First-principles data

1. Rb2V3O8 (P4bm, tetragonal): r²SCAN+U (remark: the magnetic order is undecided) net spin moment 0.08 μB/atom
2. Sb16Se21S3 (P-1, triclinic): diffusion Monte Carlo on cohesion (with LDA's fixed nodes, against r²SCAN+rVV10) change in cohesive energy on going from DFT to diffusion QMC -0.23 eV per atom
3. C4O2S4 (P2_1/c, monoclinic): HSE06 calculated band gap 3.43 eV
4. beta-Cu(H2PO2)2: r²SCAN+rVV10 V/N 10.3 A^3/atom [experiment: volume 10.69 Å³/atom (100 K, diffraction)]
5. PtGeTe (P2_13, cubic): AMSET (on r²SCAN's bands) electron mobility (μe) of the cell's absorber 183.3 cm²/(V s), hole mobility μp in the solar cell 949.8 cm²/(V s)
6. BaGeN2 (Cmce, orthorhombic): AFQMC on cohesion (with the RPA's size correction) AFQMC cohesive energy 4.583 eV per atom, fraction of the cohesive energy due to electron correlation 51 %
7. wolframite NiWO4: r2SCAN maximum atomic magnetic moment μ_max 1.63 Bohr magnetons, spontaneous magnetization 0.00 T, energy by which FM order is favored over the best competing order -16 meV per magnetic atom [experiment: ordered moment 2.25 μB (single crystal, for Ni, single-crystal neutron diffraction)]
8. Ca4Ni2RhC5 (C2/m), (100) surface, no spin: r2SCAN surface energy γ 1.05 J/m2